Ta2GaC MAX phase (P63/mmc), -1.2% biaxial strain in the (0001) plane | MS-PBEl | volume: 14.0 Å3/atom
barium bismuth antimonide (Ba<sub>2</sub>BiSb<sub>2</sub>) (Immm) | HSE06 hybrid DFT | volume: 36.8 Å3/atom [measured: volume = 36.55 Å³/atom (293 K, diffraction)]
strontium silver antimonide (SrAg<sub>4</sub>Sb<sub>2</sub>) (R-3m) | r2SCAN meta-GGA (remark: without LO-TO splitting) | ω<sub>max</sub>(Γ): 140 cm^-1
TaMo<sub>8</sub> intermetallic (I4/mmm), at 1.5 GPa | LAK | electronic DOS in a window of about ±0.2 eV centered on the Fermi energy: 0.461 states/eV per atom
HfZrB4 (Pmmm) | WC | electronic DOS in a window of about ±0.2 eV centered on the Fermi energy: 0.093 states/eV per atom
Ti3TaAl4 (C2/m) | DFT (PBEsol) | calculated band gap: 0.00 eV
Ti<sub>3</sub>NbPd<sub>2</sub> intermetallic (P4/mmm) | DFT (PBEsol) | volume: 15.7 Å3/atom
Y<sub>2</sub>SiS (P4/mmm), on the lattice of Y2SiSe | DFT (PBEsol) | lowest optical phonon frequency at Γ (imaginary shown as negative): 105.3 cm^-1
TeSe<sub>2</sub> (C2/m), +2% uniaxial strain along [001] | optB88-vdW | volume: 28.7 Å3/atom
AlPGeS (P3m1) | DFT-LDA | single-crystal elastic constant C13: 14.46 GPa | single-crystal elastic constant C33: 26.27 GPa | single-crystal elastic constant C44: 9.41 GPa | Voigt-Reuss-Hill Poisson ratio ν<sub>VRH</sub>: 0.241
RhSn (P63/mmc) | DFT (PBEsol) | single-crystal elastic constant C13: 117.7 GPa | single-crystal elastic constant C33: 256.0 GPa | single-crystal elastic constant C44: 101.5 GPa | Voigt-Reuss-Hill Poisson ratio ν<sub>VRH</sub>: 0.363
Ga<sub>2</sub>BP<sub>3</sub> (Cmc2<sub>1</sub>), -1.5% uniaxial strain along [010] | MS0 | strain energy: 2.358 meV atom⁻¹ | σ<sub>uniaxial</sub> (tensile > 0): -3.130 GPa
hafnium tantalum aluminum carbide (Hf<sub>2</sub>TaAlC<sub>4</sub>) (Pmmm) | DFT-LDA | volume: 11.2 Å3/atom
yttrium gold nickel germanide (YAuNiGe<sub>2</sub>) (I-4m2) | DFT (PBEsol) | lowest optical phonon frequency at Γ (imaginary shown as negative): 44.81 cm^-1 | phonon-limited basal-plane resistivity at 300 K: 29.67 μΩ-cm | c-axis resistivity due to electron-phonon scattering at 300 K: 13.11 μΩ-cm | electron-phonon interaction constant lambda: 0.440 | electronic mean free path at T = 300 K: 6.733 nm
cesium lithium mercury telluride (CsLiHgTe<sub>2</sub>) (Cmme) | DFT (PBEsol) (remark: doubtful) | electron effective mass: 0.46 m_e
LaY3Ni4 (Cm) | DFT (PBEsol) | compression modulus: 78 GPa
cesium thallium indium iodide (CsTlIn<sub>2</sub>I<sub>4</sub>) (P2/m), +0.5% uniaxial strain along [010] | DFT (PBEsol) | strain energy: 0.028 meV atom⁻¹ | σ<sub>uniaxial</sub> (tensile > 0): 0.041 GPa
hafnium zirconium molybdenum nitride (HfZr<sub>2</sub>MoN<sub>4</sub>) (Pmmm) | DFT (PBEsol) | compression modulus: 286 GPa
zinc thallium sulfide (Zn<sub>5</sub>Tl<sub>2</sub>S<sub>8</sub>) (I-4m2) | PET-OMat-S (machine-learned potential) | volume: 22.8 Å3/atom
tantalum vanadium oxide (TaVO<sub>5</sub>) (P-1) | PET-MAD-S 1.6 (machine-learned potential) | volume: 11.1 Å3/atom [measured: TaVO5 (Pnma): volume = 16.19 Å³/atom (diffraction)]
Na2MgCdAs2 (P-4m2) | DFT-LDA (remark: doubtful: it includes the strain energy of another functional's geometry) | formation energy per atom: -0.51 eV per atom
HfTi2GeO8 (Cmm2) | LC-ωPBE | calculated band gap: 8.79 eV
CaIr<sub>2</sub>SiSn (I4mm) | DFT (PBEsol) | volume: 18.7 Å3/atom
HgSiS (Pmn21) | DFT-LDA | formation energy per atom: -0.15 eV per atom
KBrF<sub>2</sub> (P6<sub>3</sub>/mmc) | PBE0-1/3+SOC | calculated E<sub>g</sub>^dir: 5.801 eV | single-crystal elastic constant C11: 23.44 GPa | single-crystal elastic constant C12: 10.68 GPa | single-crystal elastic constant C13: 14.63 GPa | single-crystal elastic constant C33: 35.01 GPa | single-crystal elastic constant C44: -0.27 GPa
BiHBr<sub>2</sub> (P6<sub>3</sub>/mmc) | rVV10 | lowest optical phonon frequency at Γ (imaginary shown as negative): -89.05 cm^-1
In4Bi (P-3m1) | PET-OMat-S (machine-learned potential) | lowest optical phonon frequency at Γ (imaginary shown as negative): 19.51 cm^-1
TiPd<sub>3</sub> intermetallic (I4/mmm) | HSE06 hybrid DFT (remark: without LO-TO splitting) | ω<sub>max</sub>(Γ): 209 cm^-1
In<sub>2</sub>Ga<sub>2</sub>BAs<sub>5</sub> (I-4m2), +1.5% uniaxial strain along [110] | DFT-LDA | strain energy: 1.110 meV atom⁻¹ | σ<sub>uniaxial</sub> (tensile > 0): 1.089 GPa
rock-salt CsF (Fm-3m), +1.5% biaxial strain in the (001) plane | DFT (PBEsol) | calculated E<sub>g</sub>^dir: 5.573 eV
lithium niobium oxide (LiNbO<sub>2</sub>) (P6<sub>3</sub>/mmc), +3% uniaxial strain along [11-20] | GLLB-SC | calculated E<sub>g</sub>^dir: 1.968 eV
CrTe2 (Pa-3) | DFT (PBEsol) | volume: 22.8 Å3/atom